SevenNet-0 (machine-learned potential) predicts that D022 NbAl3 in I4/mmm, tetragonal has a volume per atom of 16 Å³ per atom.

GFN1-xTB (tight binding) predicts that TaWMo2Se8 in P-6m2, hexagonal (under biaxial strain of -1.6% in the (0001) plane) has a volume per atom of 19 Å³ per atom.

DFT (r2SCAN) predicts that Sn2GeSi in P-4m2, tetragonal (+0.5% [110] uniaxial strain) has a volume per atom of 28 Å³ per atom.

CHGNet 0.3.0 (machine-learned potential) gives CsCl-type FeAl a volume per atom of 12 Å³ per atom. Experimentally, it has a volume of 12.32 Å³/atom (diffraction).

DFT (r2SCAN) predicts that La2FeAlO6 in Fm-3m, cubic (pressurized to 7.5 GPa) has a volume per atom of 11 Å³ per atom.

PET-MAD-S 1.6 (machine-learned potential) predicts that PtNi3Si4 in Pm (+1.5% biaxial strain in the (001) plane) has a volume per atom of 13 Å³ per atom.

DFT (PBE) gives Rb3K3Ag2O2 in P4mm, tetragonal a volume per atom of 34 Å³ per atom.

PET-OMat-S (machine-learned potential) gives TaVN2 in P-6 a volume per atom of 11 Å³ per atom.